Computed values

Formula	Space group	Case	Theory	Remark	Result	measured
TeAs₂	P-3m1	-	r2SCAN+D3(BJ)	-	lattice constant a 3.912 Å; lattice constant c 16.81 Å	-
Y₈BTe₄Se₃	R-3m	P-on-Te substitution (site 1 of 2), 1 in 8	r2SCAN	-	lattice constant a 8.289 Å; lattice constant c 20.76 Å; mean distance from the doped site to its 6 nearest neighbours 3.056 Å; change in volume per atom -1.672 %	-
Mo₄WAl	C2/m	-	r2SCAN	-	lattice constant a 9.893 Å; lattice constant b 3.146 Å; lattice constant c 6.315 Å; density 10.61 g/cm³; mean distance to the nearest neighbour 2.689 Å; β of the conventional cell 108.8 °	-
Ta₆WMo₅	Immm	-	r2SCAN	-	lattice constant a 4.558 Å; lattice constant b 6.439 Å; lattice constant c 13.62 Å	-
Cu₂GeTe₃	Fdd2	-	r2SCAN	-	lattice constant a 8.476 Å; lattice constant b 25.39 Å; lattice constant c 11.96 Å	-
UOS	P4/nmm	-	PBEsol	-	lattice constant a 3.740 Å; lattice constant c 6.620 Å; density 10.26 g/cm³; mean distance to the nearest neighbour 2.486 Å; shortest distance between two atoms 2.301 Å	a = 3.836, c = 6.698 Å (100 K, diffraction), density 9.644 g/cm³ (tetragonal)
BaSr2Pd	Cmcm	-	r2SCAN	-	lattice constant a 4.337 Å; lattice constant b 14.47 Å; lattice constant c 10.69 Å	-
orthorhombic SrCuO₂	-	Sn-on-Cu substitution, 1 in 8	r2SCAN	-	lattice constant a 3.610 Å; lattice constant b 16.21 Å; lattice constant c 3.988 Å; mean distance from the doped site to its 4 nearest neighbours 2.114 Å; change in volume per atom 2.346 %	-
BeZn₅S₃Se₃	Cm	Br-on-S substitution (site 2 of 3), 1 in 9	r2SCAN	-	lattice constant a 16.80 Å; lattice constant b 3.862 Å; lattice constant c 7.841 Å; mean distance from the doped site to its 4 nearest neighbours 2.622 Å; change in volume per atom 2.333 %	-
RbSb	P212121	-	HSE06	-	lattice constant a 7.249 Å; lattice constant b 7.471 Å; lattice constant c 12.95 Å	a = 7.315, b = 7.197, c = 12.815 Å (on the paper's own axes)
Cd₂Zn₃S₂Te₃	R3m	-	HSE06	-	lattice constant a 4.265 Å; lattice constant c 52.49 Å; density 5.228 g/cm³; mean distance to the nearest neighbour 2.561 Å; shortest distance between two atoms 2.338 Å	-
Y₃Se₂	P-3m1	Cl-on-Se substitution, 1 in 14	r2SCAN	-	lattice constant a 3.903 Å; lattice constant c 10.02 Å; mean distance from the doped site to its 6 nearest neighbours 2.950 Å; change in volume per atom -0.402 %	-
Ta₅Nb₃C₂N₂	P3m1	Hf-on-Nb substitution (site 1 of 3), 1 in 12	r2SCAN	-	lattice constant a 3.115 Å; lattice constant c 19.62 Å; mean distance from the doped site to its 3 nearest neighbours 2.246 Å; change in volume per atom 0.383 %	-
4H hexagonal Ag	-	substitutional Ta dopant (site 2 of 2), 1 in 36	r2SCAN	-	lattice constant a 2.907 Å; lattice constant c 9.466 Å; mean distance from the doped site to its 12 nearest neighbours 2.889 Å; change in volume per atom -0.037 %	-
Zn₂CrAl₃O₈	R-3m	Mn-on-Cr substitution, 1 in 4	HSE06	-	lattice constant a 5.730 Å; lattice constant c 14.26 Å; mean distance from the doped site to its 6 nearest neighbours 1.999 Å; change in volume per atom 0.216 %	-
LaSbO₄	C2/c	-	PBEsol	-	lattice constant a 7.177 Å; lattice constant b 11.29 Å; lattice constant c 5.109 Å	-
C15 ZrMo₂	-	W-on-Mo substitution, 25% W	r2SCAN	-	lattice constant a 7.609 Å; mean distance from the doped site to its 6 nearest neighbours 2.697 Å; change in volume per atom 0.359 %	-
Rb2MnHgCl6	Fm-3m	-	r2SCAN	not the ground state	lattice constant a 10.32 Å; density 3.858 g/cm³; mean distance to the nearest neighbour 2.748 Å; shortest distance between two atoms 2.502 Å	-
CuNiO₂	C2/m	-	r2SCAN	doubtful	lattice constant a 5.423 Å; lattice constant b 2.820 Å; lattice constant c 5.569 Å; density 6.716 g/cm³; mean distance to the nearest neighbour 1.985 Å; β of the conventional cell 116.4 °	-
Hg₂Zn₆S₅Se₃	R3m	-	r2SCAN	-	lattice constant a 3.953 Å; lattice constant c 78.83 Å	-
Ru7Rh2Ni	P3m1	Pt substituting for Rh (next to 6 Rh and 6 Ru), 16.7% Pt	r2SCAN	-	lattice constant a 2.698 Å; lattice constant c 21.18 Å; mean distance from the doped site to its 12 nearest neighbours 2.704 Å; change in volume per atom 0.354 %	-
zinc-blende ZnSe	-	Ag-on-Zn substitution, 1 in 16	r2SCAN	-	lattice constant a 5.681 Å; mean distance from the doped site to its 4 nearest neighbours 2.582 Å; change in volume per atom 0.818 %	-
Ru₂GaB	C2/c	-	r2SCAN	-	lattice constant a 2.952 Å; lattice constant b 10.75 Å; lattice constant c 5.954 Å	-
MgTiAu4	-	(010) film, about 9 Å thick ({001} on the underlying tetragonal axes)	PBEsol	-	lattice constant a 4.805 Å; lattice constant b 4.826 Å; mean distance to the nearest neighbour 2.760 Å; height between the outermost atoms 7.172 Å	-
Zr₅Ga₂C₃	C2/m	-	r2SCAN	-	lattice constant a 5.786 Å; lattice constant b 3.340 Å; lattice constant c 16.92 Å	-
Li₂SnI₄	P-1	-	PBEsol	-	lattice constant a 4.393 Å; lattice constant b 7.312 Å; lattice constant c 8.145 Å	-
akimotoite (MgSiO₃)	R-3	Zn-on-Mg substitution, 1 in 8	r2SCAN	-	lattice constant a 4.733 Å; lattice constant c 13.59 Å; mean distance from the doped site to its 6 nearest neighbours 2.120 Å; change in volume per atom 0.307 %	-
BaHfSe₃	P-1	-	HSE06	-	lattice constant a 6.509 Å; lattice constant b 7.228 Å; lattice constant c 7.233 Å; density 6.324 g/cm³; mean distance to the nearest neighbour 2.783 Å; shortest distance between two atoms 2.652 Å	-
MnFe₂Co₂Ni₇	P4/mmm	Pt-on-Co substitution, 1 in 8	PBEsol	-	lattice constant a 3.490 Å; lattice constant c 10.62 Å; mean distance from the doped site to its 12 nearest neighbours 2.528 Å; change in volume per atom 1.150 %	-
Mn3Au4	I4/mmm	V substituting for Mn (14-fold site), 1 in 15	PBEsol	not the ground state	lattice constant a 3.317 Å; lattice constant c 20.00 Å; mean distance from the doped site to its 14 nearest neighbours 2.931 Å; change in volume per atom 0.400 %	-
D019 WIr₃	P6₃/mmc	Sb-on-W substitution, 25% Sb	r2SCAN	-	lattice constant a 5.530 Å; lattice constant c 4.437 Å; mean distance from the doped site to its 12 nearest neighbours 2.776 Å; change in volume per atom 1.697 %	-
Y₂Ru₃Ge₅	C2/c	Sn-on-Ge substitution (4-fold site), 1 in 20	r2SCAN	-	lattice constant a 13.72 Å; lattice constant b 9.807 Å; lattice constant c 5.831 Å; mean distance from the doped site to its 4 nearest neighbours 2.676 Å; change in volume per atom 1.248 %	-